Calculated properties

(221)-oriented ScB4 surface (P4/mbm) / DFT (LDA) / surface energy: 1.89 J/m²
zinc-blende SnGe / r²SCAN+rVV10 / elongation of the equilibrium shape: 1 / flatness of the equilibrium shape: 1 / mean surface energy of the equilibrium shape: 0.984 J/m² / formation energy of a 5 nm particle: 0.242 eV per atom / sphericity of the equilibrium shape: 0.98
V(SO4)2 (P1) / r²SCAN+U / density: 2.82 g/cm³ / energy above competing phases: 18 meV/atom
La4O4Se3 (Amm2) / HSEsol / volume: 20.5 Å³ per atom [expt.: volume 21.19 Å³/atom (diffraction)]
Ba16LaSc7Mo8O48 (I4/mmm) / r²SCAN+U (remark: the magnetic order is undecided) / net magnetic moment: 0.05 μB per atom
Sr7W16AsO48 (P1) / r²SCAN+U / largest atomic moment: 0.46 μB / magnetisation: 0.19 T / lead of parallel spins over the best other order: 5 meV per magnetic atom
TaV2O6 (P1) / hybrid DFT (HSE06) / volume: 11.4 Å³ per atom
PaVB4 (Cmmm) / DFT (r2SCAN) / elongation of the equilibrium shape: 1 / flatness of the equilibrium shape: 1.08 / share of the equilibrium shape on its main form of face: 31 % / mean surface energy of the equilibrium shape: 2.79 J/m² / formation energy of a 5 nm particle: -0.561 eV per atom / sphericity of the equilibrium shape: 0.95
Ge2AsTe6 (C2/c) / DFT (r2SCAN) / formation energy: 0.08 eV per atom
Rb2HgSiSe4 (I-42m) / hybrid DFT (HSE06) / computed band gap: 2.78 eV
SrYCuTe3 (Pnma) / hybrid DFT (HSE06) / computed band gap: 1.25 eV
LiNbO3-type FeScO3 (R3c) / DFT (r2SCAN) / bulk modulus: 191 GPa